DFT results

Formula & Symmetry & System & Theory & Remark & Result & experimental value \\
\hline
BaYb2CuO5 & Pnma & - & PBE0 & - & lattice constant a 12.038 Å; lattice constant b 5.602 Å; lattice constant c 7.085 Å & a = 12.065, b = 5.615, c = 7.057 Å (diffraction, on the paper's own axes) \\
bixbyite-type thulium sesquisulfide & - & - & GGA-PBE & - & volume 24.7 Å³/atom & volume 24.35 Å³/atom (diffraction) \\
KAg$_{2}$SbS$_{4}$ & I-42m & at the r2SCAN+rVV10 geometry & HSE06 & - & calculated band gap 1.27 eV & - \\
cubic Laves phase HfZn$_{2}$ & - & - & GGA-PBEsol & - & spin moment of Hf 0.34 μB & - \\
C-type scandia & - & - & PBE+D3 & - & isotropic shear modulus 81.4 GPa; isotropic Young's modulus 211 GPa; isotropic Poisson's ratio 0.298; elastic constant C11 273 GPa; elastic constant C12 125 GPa; elastic constant C13 125 GPa & shear modulus 90.5 GPa (on a polycrystal), Young's modulus 225 GPa (ceramic), Poisson's ratio 0.288 (polycrystal, 99.8% dense, ultrasonic pulse-echo) \\
infinite-layer LaNiO$_{2}$ & - & - & BLYP & in its own antiferromagnetic order & net magnetic moment 0.00 μB/atom & - \\
rhombohedral bismuth(III) telluride & - & at the r2SCAN+rVV10 geometry & B3LYP & it relaxed far from the starting structure & calculated band gap 1.22 eV & band gap 0.15 eV (300 K) \\
hexagonal vanadium disilicide & - & - & B3LYP & - & spin moment of V 0.29 μB & - \\